At the GGA-PBE level, MgZnF₄ (space group Cmmm) shows a formation enthalpy of -2.92 eV atom⁻¹.
At the PBE+U level, Cs₃NaFe₂F₈ (space group C2) shows a formation enthalpy of -2.79 eV atom⁻¹.
At the r²SCAN level, Zr₅CN₄ (space group R3̄m) (remark: doubtful: it includes the strain energy of another functional's geometry) shows a formation enthalpy of -1.82 eV atom⁻¹.
According to revPBE+D3(BJ), Cd₂HgSeTe₂ (space group P3m1) has a formation enthalpy of -0.20 eV atom⁻¹.
At the LAK level, RhRuAl₂ (space group P4/mmm) (remark: doubtful: it includes the strain energy of another functional's geometry) shows a formation enthalpy of -0.99 eV atom⁻¹.
At the GGA-PBEsol level, Ga₂NP (space group P3m1) shows a formation enthalpy of -0.27 eV atom⁻¹.
At the r²SCAN level, Pt₂NiCuAl₄ (space group Amm2) (remark: doubtful: it includes the strain energy of another functional's geometry) shows a formation enthalpy of -0.74 eV atom⁻¹.
At the GGA-PBE level, cubic perovskite PbHfO₃ (starting symmetry: Pmmm) shows a formation enthalpy of -2.53 eV atom⁻¹.
According to GGA-PBEsol, Cs₂Ge₂Br₃I₃ (space group Pmmm) (remark: doubtful: it includes the strain energy of another functional's geometry) has a formation enthalpy of -1.10 eV atom⁻¹.
At the SCAN level, SnO (space group Cmce) (remark: doubtful: it includes the strain energy of another functional's geometry) shows a formation enthalpy of -1.25 eV atom⁻¹. As measured, SnO (tetragonal, P4/nmm) has a formation enthalpy of -286 kJ/mol.
According to rev-vdW-DF2, AgGaSSe (space group R3m) has a formation enthalpy of -0.13 eV atom⁻¹.
At the PET-MAD-S 1.6 (machine-learned potential) level, In5N4As (space group R3m) shows a formation enthalpy of -0.04 eV atom⁻¹.
According to GGA-PBE, B2 CoHf (space group Pm-3m) has a formation enthalpy of -0.39 eV atom⁻¹. In experiments on it, the formation enthalpy is -85.6 kJ/mol, or -0.4436 eV/atom (298 K, direct synthesis calorimetry).
According to GGA-PBE, Zr₂MoRh₃ (space group R3̄m) has a formation enthalpy of -0.54 eV atom⁻¹.
According to GGA-PBEsol, PtPdSi (space group I4̄m2) has a formation enthalpy of -0.72 eV atom⁻¹.
According to PBEsol+D3(BJ), Ga4P2AsSb (space group R3m) has a formation enthalpy of -0.21 eV atom⁻¹.
At the GGA-PBEsol level, tetragonal WO₃ (space group P4/ncc) (remark: doubtful: it includes the strain energy of another functional's geometry) shows a formation enthalpy of -2.20 eV atom⁻¹. Measurements on WO3 (monoclinic, P21/c) find a formation enthalpy of -842.7 kJ/mol (298 K).
According to PET-OMat-S (machine-learned potential), LaPd₂P₂ (space group I4/mmm) has a formation enthalpy of -1.02 eV atom⁻¹.
At the MACE-MPA-0 (machine-learned potential) level, a two-dimensional (2D) nanosheet of Mg₂SnSe₆S shows a formation enthalpy of -0.44 eV atom⁻¹.
At the GGA-PBEsol level, Bi2CrFeO6 (space group R3) (remark: not the ground state) shows a formation enthalpy of -1.44 eV atom⁻¹.
According to GGA-PBE, Nb₃WSe₈ (space group Imm2) (remark: doubtful: it includes the strain energy of another functional's geometry) has a formation enthalpy of -0.79 eV atom⁻¹.
According to r²SCAN, Sr2TaSnO6 (space group P4/mmm) (remark: doubtful: it includes the strain energy of another functional's geometry) has a formation enthalpy of -2.80 eV atom⁻¹.
According to LDA, Zr2Nb3C2N3 (space group R3m) (remark: doubtful: it includes the strain energy of another functional's geometry) has a formation enthalpy of -1.53 eV atom⁻¹.
According to vdW-DF-C09, Fe₄Mn (space group I4/mmm) (remark: doubtful: it includes the strain energy of another functional's geometry) has a formation enthalpy of 0.04 eV atom⁻¹.
At the LDA level, Nb2Ru3Co3 (space group P-4m2) (remark: doubtful: it includes the strain energy of another functional's geometry) shows a formation enthalpy of -0.18 eV atom⁻¹.
According to GGA-PBE, NaDyS₂ (space group R3̄m) has a formation enthalpy of -1.79 eV atom⁻¹.
According to GGA-PBE, InBP₂ (space group C2/m) has a formation enthalpy of 0.00 eV atom⁻¹.
At the GGA-PBE level, SnGeS₄ (space group P3m1) (remark: doubtful: it includes the strain energy of another functional's geometry) shows a formation enthalpy of -0.21 eV atom⁻¹.
At the r²SCAN level, W2S3Se (space group P3m1) (remark: doubtful: it includes the strain energy of another functional's geometry) shows a formation enthalpy of -0.83 eV atom⁻¹.
According to LDA, AuAgSn2 (space group P-6m2) (remark: doubtful: it includes the strain energy of another functional's geometry) has a formation enthalpy of -0.08 eV atom⁻¹.
At the WC level, Pt₃Zn₃Bi₂ (space group Pmm2) (remark: doubtful: it includes the strain energy of another functional's geometry) shows a formation enthalpy of -0.10 eV atom⁻¹.
At the GGA-PBEsol level, ScV (space group R3̄m) (remark: doubtful) shows a formation enthalpy of 0.44 eV atom⁻¹.